1. MgMnRu2 in R-3m, +3% biaxial strain in the (0001) plane: BEEF-vdW net spin moment 0.00 μ_B/atom
2. Cu2CrSiSe4 in Pmn21, +3.6% biaxial strain in the (100) plane, other dimensions held: GGA-PBEsol net spin moment 0.50 μ_B/atom
3. MnRuRhGa in R3m, at 6 GPa: HSE06 net spin moment 0.00 μ_B/atom
4. Lu2CrAlO6 in P4/mmm: AM05 (remark: not the ground state) net spin moment 0.30 μ_B/atom
5. TiMnO4 in P21/c: WC net spin moment 0.00 μ_B/atom
6. cubic perovskite BaFeO3, +2.4% uniaxial strain along [001], other dimensions held: TM net spin moment 0.71 μ_B/atom [observed: unstrained BaFeO3 (cubic perovskite, Pm-3m): saturation moment per atom = 0.7 μB (powder, in a saturating field, magnetisation)]
7. Fe5Al3 in Im-3m, +1% biaxial strain in the (001) plane: PBEsol+SOC net spin moment 0.56 μ_B/atom
8. FePtPd2 in P3m1: r²SCAN net spin moment 0.98 μ_B/atom
9. MgCuZn2O4 in I-42m, at 4 GPa: r²SCAN net spin moment 0.12 μ_B/atom
10. Fe3Ni5 in P4/mmm, at 9 GPa: LDA net spin moment 1.30 μ_B/atom
11. Ba3NbFe2S9 in P-3m1: GGA-PBEsol net spin moment 0.45 μ_B/atom
12. Ca4Co3Ir3Pb2 in R-3m: r²SCAN net spin moment 0.38 μ_B/atom
13. Zr5Co2SiGe3 in P3m1: r²SCAN net spin moment 0.10 μ_B/atom
14. PuGaSn in P6/mmm: GGA-PBEsol net spin moment 1.86 μ_B/atom
15. NpNi2Ge2 in P4/mmm: HSE06 net spin moment 0.00 μ_B/atom
16. KGdSeS in P2/m: GGA-PBEsol net spin moment 1.75 μ_B/atom
17. L10 CoPd: GGA-PBEsol net spin moment 1.10 μ_B/atom [observed: CoPd (alloy, Fm-3m): saturation moment per atom = 1.165 μB (magnetic induction)]
18. SnMn2F6 in P-31m: HLE17 net spin moment 1.11 μ_B/atom
19. HfTaTi2O8 in C2/m: HSE06 net spin moment 0.08 μ_B/atom
20. MoAsO5 in C2/c, at 4 GPa: r²SCAN net spin moment 0.14 μ_B/atom
21. NiVO4 in C2/m: GGA-PBEsol net spin moment 0.09 μ_B/atom
22. NiMgAs in F-43m, on the lattice of NiZnAs: r²SCAN net spin moment 0.00 μ_B/atom
23. PbCoF4 in C2/m: DD-r²SCANH net spin moment 0.50 μ_B/atom
24. Sc2MnIr2NiAl2 in P-4m2: PBEsol+SOC net spin moment 0.20 μ_B/atom